Computed values

Crystal & Symmetry & Case & Functional & Calculated smallest valence-to-conduction band gap at the same k-point [eV] & measured \\
\hline
LuTa$_{3}$O$_{9}$ & P2$_{1}$/m, monoclinic & - & DFT (r2SCAN) & 4.018 & - \\
MgZnO$_{2}$ & Cm, monoclinic & - & WC & 1.745 & MgZnO2 (alloy, P63mc): band gap 4.5 eV (film) \\
LaLuAl$_{2}$O$_{6}$ & I$\bar{4}$2m, tetragonal & biaxial ε$_{∥}$ = +2%, (001) plane & DFT-PBEsol & 3.966 & - \\
boron arsenide (BAs) & - & free-standing 2D crystal & HSEsol & 1.185 & - \\
Ga6AlSb7 & Imm2 & at 6 GPa & LAK & 1.105 & - \\
Ga$_{5}$Al$_{3}$Se$_{8}$ & P3m1, trigonal & biaxial ε$_{∥}$ = +2%, (0001) plane & r2SCAN+D3(BJ) & 1.321 & - \\
rhombohedral BiAlO$_{3}$ & R3c, rhombohedral & biaxial ε$_{∥}$ = -2.25%, (0001) plane & WC & 2.838 & - \\
zinc dichloride (ZnCl$_{2}$) & Pnnm, orthorhombic & - & HSE06@PBE & 4.748 & - \\